r2SCAN+U gives Fe5V3O12 (P2_1) a maximum local moment m_max of 3.88 μB, a magnetisation μ_0M of 0.16 T and an energetic preference for ferromagnetism over the lowest-lying alternative ordering of -173.2 meV per magnetic atom.
r²SCAN predicts that L21 MnFe2P has a maximum local moment m_max of 2.87 μB, a magnetisation μ_0M of 0.00 T, a magnitude of the spin polarisation P at the Fermi energy of 0.0 % and an energetic preference for ferromagnetism over the lowest-lying alternative ordering of -7 meV per magnetic atom.
r2SCAN+rVV10 predicts that anti-Th3P4-type Gd4Bi3 has a maximum local moment m_max of 7.26 μB and a magnetisation μ_0M of 1.66 T.
r2SCAN+U+rVV10 predicts that orthorhombic sodium manganese dioxide has a maximum local moment m_max of 3.30 μB, a magnetisation μ_0M of 0.00 T and an energetic preference for ferromagnetism over the lowest-lying alternative ordering of -78 meV per magnetic atom. Experimentally, NaMnO2 (C2/m) has an ordered moment of 2.92 μB (for Mn, neutron powder diffraction).
r2SCAN+U predicts that MgNi2Co2O5 (R-3m) has a maximum local moment m_max of 2.60 μB, a magnetisation μ_0M of 0.00 T and an energetic preference for ferromagnetism over the lowest-lying alternative ordering of -71 meV per magnetic atom.
r²SCAN predicts that Mn2HfAl (Fm-3m) has a maximum local moment m_max of 3.16 μB, a magnetisation μ_0M of 1.01 T, a magnitude of the spin polarisation P at the Fermi energy of 39 % and an energetic preference for ferromagnetism over the lowest-lying alternative ordering of 33.9 meV per magnetic atom.
r²SCAN predicts that NpB4 (P4/mbm) has a maximum local moment m_max of 3.31 μB, a magnetisation μ_0M of 0.00 T, a magnitude of the spin polarisation P at the Fermi energy of 0.0 % and an energetic preference for ferromagnetism over the lowest-lying alternative ordering of -158 meV per magnetic atom.
r2SCAN+U gives FeGaSb2O8 (Pmmm) a maximum local moment m_max of 4.02 μB, a magnetisation μ_0M of 0.00 T and an energetic preference for ferromagnetism over the lowest-lying alternative ordering of -25 meV per magnetic atom.
r2SCAN+U gives Ca3Co5O10 (Cm) (remark: the magnetic order is undecided) a maximum local moment m_max of 0.90 μB, a magnetisation μ_0M of 0.06 T and an energetic preference for ferromagnetism over the lowest-lying alternative ordering of 0.0 meV per magnetic atom.
r2SCAN+U gives potassium ferrite (KFeO2) (P2_12_12_1) a maximum local moment m_max of 3.67 μB, a magnetisation μ_0M of 0.00 T and an energetic preference for ferromagnetism over the lowest-lying alternative ordering of -329.4 meV per magnetic atom. In experiments on KFeO2 (Pbca), the ordered moment is 3.91 μB (for Fe, neutron powder diffraction).
GGA-PBE gives LaZrSn (I4/mmm) a maximum local moment m_max of 0.24 μB, a magnetisation μ_0M of 0.13 T, a magnitude of the spin polarisation P at the Fermi energy of 0.0 % and an energetic preference for ferromagnetism over the lowest-lying alternative ordering of 20 meV per magnetic atom.
r²SCAN gives NaCrH4 (Cm) a maximum local moment m_max of 2.11 μB, a magnetisation μ_0M of 0.00 T and an energetic preference for ferromagnetism over the lowest-lying alternative ordering of -118.4 meV per magnetic atom.
r²SCAN gives MnOsF6 (R-3) a maximum local moment m_max of 4.15 μB and a magnetisation μ_0M of 0.33 T.
r²SCAN gives La4Mn3O12 (R-3) a maximum local moment m_max of 2.31 μB, a magnetisation μ_0M of 0.00 T and an energetic preference for ferromagnetism over the lowest-lying alternative ordering of -18 meV per magnetic atom.
r2SCAN+U gives NiFe3F8 (P-3m1) a maximum local moment m_max of 3.49 μB, a magnetisation μ_0M of 0.82 T and an energetic preference for ferromagnetism over the lowest-lying alternative ordering of -13 meV per magnetic atom.
r2SCAN+U predicts that MnF3 (Cmcm) has a maximum local moment m_max of 3.16 μB, a magnetisation μ_0M of 0.00 T and an energetic preference for ferromagnetism over the lowest-lying alternative ordering of -13 meV per magnetic atom. In experiments on MnF3 (monoclinic, C2/c), the ordered moment is 4 μB (for Mn, neutron diffraction).
r²SCAN predicts that K2UTcO6 (R-3m) has a maximum local moment m_max of 1.50 μB, a magnetisation μ_0M of 0.00 T and an energetic preference for ferromagnetism over the lowest-lying alternative ordering of -26 meV per magnetic atom.
r²SCAN predicts that lead manganite (PbMnO3) (Pnnm) has a maximum local moment m_max of 2.41 μB, a magnetisation μ_0M of 0.00 T and an energetic preference for ferromagnetism over the lowest-lying alternative ordering of -132 meV per magnetic atom.
r²SCAN gives KFeCoAs2 (P4/nmm) a maximum local moment m_max of 2.82 μB, a magnetisation μ_0M of 0.00 T, a magnitude of the spin polarisation P at the Fermi energy of 0.0 % and an energetic preference for ferromagnetism over the lowest-lying alternative ordering of -286 meV per magnetic atom.
r²SCAN predicts that K2PbMnSe4 (I-42m) has a maximum local moment m_max of 4.32 μB and a magnetisation μ_0M of 0.00 T.
r2SCAN+U gives Cs2FeF5 (P4/mmm) a maximum local moment m_max of 4.05 μB, a magnetisation μ_0M of 0.00 T and an energetic preference for ferromagnetism over the lowest-lying alternative ordering of -46.6 meV per magnetic atom.
r2SCAN+U predicts that ZnFe2CrO6 (R3) has a maximum local moment m_max of 3.93 μB, a magnetisation μ_0M of 0.94 T and an energetic preference for ferromagnetism over the lowest-lying alternative ordering of -62 meV per magnetic atom.
r2SCAN+U predicts that MnTcO3 (R3c) has a maximum local moment m_max of 4.11 μB, a magnetisation μ_0M of 0.00 T and an energetic preference for ferromagnetism over the lowest-lying alternative ordering of -166.2 meV per magnetic atom.
GGA-PBE gives U2Ir2Ge3Sb (Immm) a maximum local moment m_max of 2.39 μB, a magnetisation μ_0M of 0.13 T, a magnitude of the spin polarisation P at the Fermi energy of 45 % and an energetic preference for ferromagnetism over the lowest-lying alternative ordering of -12 meV per magnetic atom.